r2SCANh predicts that ordered Sn0.2Ge0.4Si0.4 in R3m (at 1 GPa) has a theoretical minimum vertical band gap of 0.550 eV.
GW (G0W0 from PBEsol) gives Ga3PAs2 in P3m1 (+0.5% biaxial strain in the (0001) plane) a theoretical minimum vertical band gap of 1.147 eV.
DFT (PBEsol) predicts that ZnS in P6422 has a theoretical minimum vertical band gap of 1.703 eV. When ZnS (sphalerite, F-43m) is measured, the band gap is 3.6 eV.
PBE0 gives Ta2O5 in Pbam (-1% equibiaxial strain in (001)) a theoretical minimum vertical band gap of 5.216 eV. Experiment gives unstrained Ta2O5 (Amm2) a band gap of 4.0 eV (powder, diffuse reflectance).
DFT (PBE) predicts that ordered Ba0.25Ca0.75O in C2/m (biaxially strained by -2.25% in the (010) plane, cell otherwise fixed) has a theoretical minimum vertical band gap of 2.924 eV.
TASK predicts that Pb2HfTiO6 in P4mm has a theoretical minimum vertical band gap of 3.847 eV.
GLLB-SC predicts that ordered Cd0.875Hg0.125Se in Cm has a theoretical minimum vertical band gap of 1.184 eV.
optB86b-vdW predicts that MgSiSe3 in Cm (at 1.5 GPa) has a theoretical minimum vertical band gap of 0.951 eV.
rev-vdW-DF2 predicts that Sr2BiTaO6 in Pmm2 has a theoretical minimum vertical band gap of 2.248 eV.
SCAN gives YScAl4N6 in Cm (-0.75% equibiaxial strain in (001)) a theoretical minimum vertical band gap of 2.081 eV.
HSE06@PBE predicts that Ga3AlAs3Sb in Cm (under uniaxial strain of -1.6% in the [001] direction) has a theoretical minimum vertical band gap of 1.127 eV.
HSE06@PBE predicts that ordered Ga1.5Al0.5O3 in Cm has a theoretical minimum vertical band gap of 4.199 eV. In experiments on Ga1.5Al0.5O3 (alloy, monoclinic beta, C2/m), the band gap is 5.15 eV (film, XPS energy loss onset).